GaSeTeTl (space group P-6m2), Cd incorporated on the Ga sublattice, 1 in 8 by PBE+D3(BJ) => unit-cell parameter a 4.162 Å, c-axis lattice parameter 16.18 Å, average distance from the impurity site to the 4 nearest atoms 2.725 Å, atomic volume change ΔΩ/Ω<sub>0</sub> 0.555 %
HfSe<sub>6</sub>TiZr, Ta incorporated on the Ti sublattice in a sheet, 1 in 4 by PBEsol => unit-cell parameter a 6.304 Å, thickness between the outermost atoms 3.172 Å, average distance from the impurity site to the 6 nearest atoms 2.585 Å, relative variation of the area per atom -0.096 %
Bi3SbTe6, Se substituting for Te (site 3 of 6) in a sheet, 1 in 12 by PBE => unit-cell parameter a 4.374 Å, b 7.583 Å, thickness between the outermost atoms 7.553 Å, average distance from the impurity site to the 6 nearest atoms 3.163 Å, relative variation of the area per atom -1.003 %
AlGa<sub>3</sub>Ti<sub>4</sub> (space group Pmmm) by PBEsol => unit-cell parameter a 2.782 Å, b 5.551 Å, c-axis lattice parameter 7.899 Å
LiN<sub>3</sub>Si<sub>2</sub> (space group Cmc2<sub>1</sub>) by PBE => unit-cell parameter a 9.267 Å, b 5.324 Å, c-axis lattice parameter 4.812 Å, crystallographic density D<sub>x</sub> 2.941 g/cm3, average distance from each atom to its closest neighbor 1.780 Å, minimum nearest-neighbour distance 1.691 Å [experiment: a = 9.213, b = 5.298, c = 4.78 Å (293 K, powder XRD, on the paper's own axes)]
zinc-blende titanium(IV) carbide (space group F-43m), B incorporated on the C sublattice, 1 in 16 by PBEsol => unit-cell parameter a 4.703 Å, average distance from the impurity site to the 4 nearest atoms 2.136 Å, atomic volume change ΔΩ/Ω<sub>0</sub> 0.811 %
Hf3TaSe7Te (space group P3m1) by PBE+D3(BJ) => unit-cell parameter a 3.658 Å, c-axis lattice parameter 24.70 Å
PdTa2S3Se3 (space group Cm) by PBE+D3(BJ) => unit-cell parameter a 12.01 Å, b 3.289 Å, c-axis lattice parameter 9.969 Å, crystallographic density D<sub>x</sub> 7.411 g/cm3, average distance from each atom to its closest neighbor 2.444 Å, lattice parameter β (conventional cell) 114.3 deg
wurtzite carborundum, under +1.5% of biaxial strain in the (0001) plane by PBE => unit-cell parameter a 3.136 Å, c-axis lattice parameter 5.070 Å [experiment: unstrained SiC (2H, P63mc): a = 3.076, c = 5.048 Å]
Co<sub>4</sub>MoNb (space group F-43m), Ta incorporated on the Nb sublattice, 1 in 4 by PBEsol => unit-cell parameter a 6.581 Å, average distance from the impurity site to the 16 nearest atoms 2.757 Å, atomic volume change ΔΩ/Ω<sub>0</sub> -0.015 %
trimagnesium diantimonide (space group P-3m1) by r2SCAN => unit-cell parameter a 4.568 Å, c-axis lattice parameter 7.243 Å [experiment: a = 4.57, c = 7.23 Å (La2O3 type (D5_2))]
In<sub>4</sub>SSe<sub>2</sub>Te (space group P3m1), Bi incorporated on the S sublattice, 1 in 4 by PBE+D3(BJ) => unit-cell parameter a 4.122 Å, c-axis lattice parameter 16.93 Å, average distance from the impurity site to the 3 nearest atoms 2.848 Å, atomic volume change ΔΩ/Ω<sub>0</sub> 2.841 %
WMo2S6, sheet by PBEsol => unit-cell parameter a 5.444 Å, thickness between the outermost atoms 3.122 Å
CuAu-ordered AsGa<sub>2</sub>Sb (space group P-4m2), In incorporated on the Ga sublattice, 1 in 16 by PBE => unit-cell parameter a 4.250 Å, c-axis lattice parameter 6.022 Å, average distance from the impurity site to the 4 nearest atoms 2.735 Å, atomic volume change ΔΩ/Ω<sub>0</sub> 1.357 %
Ruddlesden-Popper distrontium titanate (space group I4/mmm), vanadium incorporated on the Ti sublattice, 1 in 5 by PBEsol => unit-cell parameter a 3.874 Å, c-axis lattice parameter 12.46 Å, average distance from the impurity site to the 6 nearest atoms 1.917 Å, atomic volume change ΔΩ/Ω<sub>0</sub> -0.573 %
Ga<sub>4</sub>Se<sub>3</sub>Te (space group P3m1) by PBE+D3(BJ) => unit-cell parameter a 3.861 Å, c-axis lattice parameter 16.06 Å